Calculations on the V<sub>Si</sub><sup>0</sup> defect (site 2 of 2) in CdZnSi<sub>2</sub>O<sub>6</sub> (R3) (40 atoms/cell) with PBEsol (remark: doubtful) yield a net μ<sub>spin</sub> per cell of 4 Bohr magnetons and a largest on-site spin moment of 0.403 Bohr magnetons.

With PBE+D3, we obtain for the (11-20) surface of SnSe<sub>2</sub> (tin(IV) selenide) (P6<sub>2</sub>22) (slab thickness = 10.0 Å) a work function of 5.1 eV. Measurements on SnSe2 (1T (CdI2-type), P-3m1) find a work function of 5.35 eV (film, (001) face, UPS).

With r2SCAN, we obtain for the Cl<sub>O</sub> defect (site 2 of 3) in Cs<sub>2</sub>Al<sub>2</sub>As<sub>2</sub>O<sub>7</sub> (C2) (1 of 14 replaced) a unit-cell parameter a of 11.69 Å, a unit cell dimension b of 9.144 Å, a c lattice constant of 5.528 Å, a ⟨d<sub>NN</sub>⟩ (dopant site, 2-fold coordination) of 2.315 Å and a relative change in volume per atom of 5.743 %.

With optB88-vdW, we obtain for a neutral S interstitial in Pt3S2Se4 (C2/m) (27-atom cell) a D(E) averaged from about 0.4 eV below to about 0.4 eV above E<sub>F</sub> of 0.260 states/eV per atom.